MACE-MPA-0 (machine-learned potential) run on SbPO4 (Cmcm) finished: volume per atom = 15.0 Å3/atom
HSE06 run on NaPt2Se3 (R-3m, no. 166) finished: volume per atom = 23.4 Å3/atom
HSE06 run on zinc blende ScN (F-43m, no. 216) finished: volume per atom = 14.4 Å3/atom; vs lab value: ScN (Fm-3m): volume 11.39 Å³/atom (diffraction)
PBEsol run on KNa2Au3SbP (R3m, no. 160), biaxial ε∥ = -1.6%, (0001) plane finished: volume per atom = 23.8 Å3/atom
LDA run on Zn2GaNO2 (Cmc2_1, no. 36) finished: volume per atom = 11.3 Å3/atom
r2SCAN run on FeNiSi8 (Cmmm, no. 65) finished: volume per atom = 14.1 Å3/atom
PBEsol run on Mg3HgSe4 (P-43m, no. 215), biaxial ε∥ = +0.8%, (111) plane finished: volume per atom = 27.0 Å3/atom
OFR2 run on Hg2CdSeTe2 (Imm2), at 3 GPa finished: volume per atom = 30.7 Å3/atom
LDA run on TaNbC2 (P-6m2, no. 187) finished: volume per atom = 12.7 Å3/atom
HSE06 run on ThNF (R-3m, no. 166), biaxial ε∥ = +2.25%, (0001) plane finished: volume per atom = 16.0 Å3/atom
HSE06 run on Sc2SbSe (R-3m) finished: volume per atom = 22.6 Å3/atom
MS2 run on Hf2SiC (P6_3/mmc, no. 194) finished: volume per atom = 15.2 Å3/atom
BLYP run on BaZn2MgSi2O8 (P-3, no. 147) finished: volume per atom = 12.4 Å3/atom
mBEEF run on Ir4Bi4TeSe3 (R3) finished: volume per atom = 21.2 Å3/atom
optB88-vdW run on TiAl3-type Pd3In, +2.25% [110] uniaxial strain finished: volume per atom = 16.5 Å3/atom
SevenNet-0 (machine-learned potential) run on Ga5P3Sb2 (R3m), +0.8% uniaxial strain along [11-20] finished: volume per atom = 24.0 Å3/atom